formula; space group; system; functional; remark; result; experiment
Li3NbO4; P4122; -; G0W0@r2SCAN; -; calculated difference between the direct and fundamental G0W0 band gaps without excitonic effects 0.11 eV; -
orthorhombic AlGe; Pmma; -; r²SCAN; -; net magnetic moment μ 0.00 μB/atom; -
orthorhombic InN₂Y; Cmcm; -; r²SCAN; -; "D_calc 6.53 g cm⁻³; energy relative to competing phases 91 meV/atom; energy of cohesion 4.96 eV per atom"; -
monoclinic Al₂MoTi; P2₁/m; -; r²SCAN; -; volume per atom 15.4 Å^3/atom; -
monoclinic As₃NbNi₂; C2/m; -; r2SCAN+rVV10; -; volume per atom 15.5 Å^3/atom; -
SrLa3SbSe4; R3; -; r2SCAN+rVV10; -; formation energy per atom -2.12 eV per atom; -
trigonal B₂S; P3̄m1; (101̄2) slab; r²SCAN; -; surface formation energy 0.35 J/m²; -
tetragonal Al₂MoO₆; P4₂/mnm; no spin; r²SCAN; -; formation energy per atom -2.71 eV per atom; -
orthorhombic O₆Pb₂ReTc; Imma; -; r²SCAN; the magnetic order is undecided; "highest magnetic moment on any atom 1.53 μ_B; μ_0M 0.00 T; magnitude of the spin polarisation of the Fermi-level density of states 0.00 %; energy gain of the FM state over the most stable alternative spin configuration -46 meV per magnetic atom"; -
rhombohedral P₂RhW₃; R3̄m; -; r2SCAN+rVV10; -; formation energy per atom -0.08 eV per atom; -
monoclinic Ga₅Ge₂; C2/m; -; r²SCAN; -; "D_calc 5.02 g cm⁻³; energy relative to competing phases 27 meV/atom; energy of cohesion 3.11 eV per atom; DOS(E_F) 0.00 per eV per atom"; -
tetragonal Co₂SiZn; P4/mmm; (0 0 1) slab; r²SCAN; -; work function Φ 4.06 eV; -
PtTh3H4O4; P4/mmm; -; r²SCAN; the magnetic order is undecided; "highest magnetic moment on any atom 0.12 μ_B; μ_0M 0.07 T; magnitude of the spin polarisation of the Fermi-level density of states 46 %"; -
orthorhombic IrO₅Sr₂; Pna2₁; -; HSE; -; calculated energy band gap 2.04 eV; -
ReOCl4; I4; -; r2SCAN+rVV10; -; volume per atom 23.1 Å^3/atom; -
rock salt chromium nitride; -; -; HSE; -; "bulk modulus calculated with the HSE06 hybrid functional 277 GPa; shear modulus calculated with the HSE06 hybrid functional 210 GPa; HSE06 Young's modulus 504 GPa"; bulk modulus 257 GPa (powder, 300 K, synchrotron X-ray diffraction in a large-volume press), Young's modulus 400 GPa (298 K)